Simulation summary

## MgAg2SnS4 [P-42m], substitutional Cl impurity at the S site, sublattice concentration 1/16
HSE06 results
calculated largest energy gap near the Fermi level: 0.789 eV
calculated HOMO-LUMO gap: 0.789 eV
total magnetic moment per cell: 1 μ_B
maximum site-projected spin moment: 0.205 μ_B

## BaWO4 [C2/c], substitutional Ge impurity at the O site, sublattice concentration 1/16
DD-RSH-CAM results
remark: doubtful
calculated largest energy gap near the Fermi level: 3.118 eV

## Pb5ZnS5Te [P1], neutral S vacancy (site 1 of 5), calculated in a cell of 24 atoms
HISS results
calculated largest energy gap near the Fermi level: 0.960 eV
calculated HOMO-LUMO gap: 0.960 eV

## GeBi4Te7 [P-3m1], Sc substituting for Bi (site 2 of 2), 1 in 12
HISS results
calculated largest energy gap near the Fermi level: 1.294 eV
calculated HOMO-LUMO gap: 1.294 eV
lab value: undoped GeBi4Te7 (layered, alternating Bi2Te3 quintuple and GeBi2Te4 septuple layers, PbBi4Te7 type, P-3m1): band gap = 0.17 eV (single crystal, 23 K, ARPES)

## Mg6TiO8 [Fm-3m]
PBEsol results
calculated largest energy gap near the Fermi level: 3.654 eV
calculated HOMO-LUMO gap: 3.654 eV

## Rb2Ag2ZrS2Se2 [C2], Ti substituting for Zr, 1 in 4
DD-r2SCANH results
calculated largest energy gap near the Fermi level: 3.543 eV
calculated HOMO-LUMO gap: 3.543 eV

## Ca3ZnO4 [Pmn21]
GW (G0W0@PBEsol) results
calculated largest energy gap near the Fermi level: 3.989 eV
calculated HOMO-LUMO gap: 3.989 eV

## palmierite-type Ba3V2O8, substitutional Sr impurity at the Ba site (10-fold site), x_Sr = 8.33%
DD-RSH-CAM+SOC results
calculated largest energy gap near the Fermi level: 7.418 eV
calculated HOMO-LUMO gap: 7.418 eV
lab value: undoped Ba3V2O8 (R-3m): band gap = 3.57 eV (powder, UV-vis diffuse reflectance)

## InGa3Al2N6 [P3m1], neutral Ar interstitial, 36-atom cell
PBE0@PBE results
calculated largest energy gap near the Fermi level: 2.894 eV
calculated HOMO-LUMO gap: 2.894 eV

## As2Se3 [C2/m], substitutional W impurity at the As site (3-fold site), sublattice concentration 1/12
PBEsol results
remark: doubtful: the moment doesn't fit the electron count, so bands are partly filled on this k-mesh
calculated largest energy gap near the Fermi level: 0.324 eV
calculated HOMO-LUMO gap: 0.000 eV
lab value: undoped As2Se3 (amorphous): optical gap = 1.76 eV (298 K, Tauc gap)

## Cs2SeS2 [Cmc21], substitutional As impurity at the S site, sublattice concentration 1/12
HSE06 results
calculated largest energy gap near the Fermi level: 1.537 eV
calculated HOMO-LUMO gap: 1.537 eV
total magnetic moment per cell: 1 μ_B
maximum site-projected spin moment: 0.313 μ_B

## Hg5O4Br2 [Ibam], neutral Br-on-Hg antisite (site 3 of 3), calculated in a cell of 44 atoms
HISS results
calculated largest energy gap near the Fermi level: 1.187 eV
calculated HOMO-LUMO gap: 1.187 eV
total magnetic moment per cell: 1 μ_B
maximum site-projected spin moment: 0.313 μ_B

## CaInGaF6 [P312], Mg substituting for In, 25% Mg
PBEsol results
calculated largest energy gap near the Fermi level: 2.322 eV
calculated HOMO-LUMO gap: 0.318 eV

## CaZnSbH [R3m], substitutional Sn impurity at the Sb site, x_Sn = 12.5%
HSE06 results
remark: doubtful: a missing or small moment may come from starting with too little spin, or none
calculated largest energy gap near the Fermi level: 0.363 eV
calculated HOMO-LUMO gap: 0.000 eV
total magnetic moment per cell: 0.000 μ_B
maximum site-projected spin moment: 0.000 μ_B

## K4H3F [I4/mmm]
RS-DDH results
calculated largest energy gap near the Fermi level: 6.447 eV
calculated HOMO-LUMO gap: 6.447 eV

## ZnGePAs [Cc]
r²SCAN results
calculated largest energy gap near the Fermi level: 1.156 eV
calculated HOMO-LUMO gap: 1.156 eV

## SiO2 [P6322], substitutional Pb impurity at the Si site, sublattice concentration 1/12
HSE06 results
calculated largest energy gap near the Fermi level: 4.309 eV
calculated HOMO-LUMO gap: 4.309 eV
lab value: undoped SiO2 (amorphous, fused silica): band gap = 9.0 eV (298 K)

## KZnP [P-6m2], substitutional Hg impurity at the Zn site, x_Hg = 12.5%
PBEsol results
calculated largest energy gap near the Fermi level: 0.600 eV
calculated HOMO-LUMO gap: 0.600 eV

## PbSnS2 [P-1], neutral Sn vacancy, calculated in a cell of 32 atoms
vdW-DF2 results
remark: doubtful: the cells may differ in a second way, such as a distortion that only some of them made, so their differences needn't come from the stated change
calculated largest energy gap near the Fermi level: 0.337 eV
calculated HOMO-LUMO gap: 0.337 eV
lab value: undoped PbSnS2 (Pnma): optical gap = 1.05 eV

## TiSn3S2Se6 [P3m1], neutral Se-on-S antisite (site 2 of 2), 36-atom cell
HSE06+D3(BJ) results
calculated largest energy gap near the Fermi level: 0.740 eV
calculated HOMO-LUMO gap: 0.740 eV

## MgBi4O8 [P-1], substitutional F impurity at the O site (next to 3 Bi), sublattice concentration 1/16
HSE06 results
remark: doubtful
calculated largest energy gap near the Fermi level: 0.800 eV

## MgCd7S8 [P3m1], substitutional Ag impurity at the Cd site (site 2 of 3), sublattice concentration 1/14
HSE06 results
remark: doubtful: a hybrid seldom loses a moment, so this one has probably kept a false state from its start
calculated largest energy gap near the Fermi level: 2.121 eV
calculated HOMO-LUMO gap: 0.000 eV
total magnetic moment per cell: 0.000 μ_B
maximum site-projected spin moment: 0.000 μ_B

## Ca4BiTe2Br [I4/mmm], substitutional Se impurity at the Te site, sublattice concentration 1/10
DD-r2SCANH results
calculated largest energy gap near the Fermi level: 2.249 eV
calculated HOMO-LUMO gap: 2.249 eV

## BeAg2SnS4 [I-42m]
r2SCAN0 results
calculated largest energy gap near the Fermi level: 2.535 eV
calculated HOMO-LUMO gap: 2.535 eV

## CdGa2Se2Te2 [C2], neutral Te vacancy, calculated in a cell of 35 atoms
r²SCAN results
calculated largest energy gap near the Fermi level: 1.396 eV
calculated HOMO-LUMO gap: 1.396 eV

## rhombohedral double perovskite Ba2BiTaO6, substitutional Nb impurity at the Bi site, sublattice concentration 1/4
HSE06 results
calculated largest energy gap near the Fermi level: 1.299 eV
calculated HOMO-LUMO gap: 1.245 eV
total magnetic moment per cell: 2 μ_B
lab value: Ba2BiTaO6 (R-3): band gap = 3.2 eV (film, 40 nm, optical absorption)

## CdI2-type NiO2, substitutional Sc impurity at the Ni site, sublattice concentration 1/9
r2SCAN+D3(BJ) results
remark: doubtful
calculated largest energy gap near the Fermi level: 0.681 eV

## Cd3HgZn4S8 [Pm], substitutional Li impurity at the Zn site (site 1 of 4), sublattice concentration 1/8
HSE06 results
calculated largest energy gap near the Fermi level: 2.216 eV
calculated HOMO-LUMO gap: 0.000 eV

## Hf2TiSiO8 [I-4m2]
MGGAC results
calculated largest energy gap near the Fermi level: 4.458 eV
calculated HOMO-LUMO gap: 4.458 eV

## Cs2KIrO6 [Fm-3m], substitutional S impurity at the O site, sublattice concentration 1/24
r²SCAN results
calculated largest energy gap near the Fermi level: 0.380 eV
calculated HOMO-LUMO gap: 0.057 eV

## orthorhombic perovskite CaZrO3, substitutional Sr impurity at the Zr site, sublattice concentration 1/8
LC-ωPBE results
remark: doubtful
calculated largest energy gap near the Fermi level: 7.768 eV

## BiNbO4 [P-1], substitutional Ce impurity at the Nb site (site 2 of 2), sublattice concentration 1/4
HSE06 results
remark: doubtful: the cell isn't fully relaxed
calculated largest energy gap near the Fermi level: 1.593 eV
calculated HOMO-LUMO gap: 0.830 eV
total magnetic moment per cell: 1 μ_B
maximum site-projected spin moment: 0.230 μ_B
lab value: undoped BiNbO4 (P-1): band gap = 3.36 eV (powder, diffuse reflectance)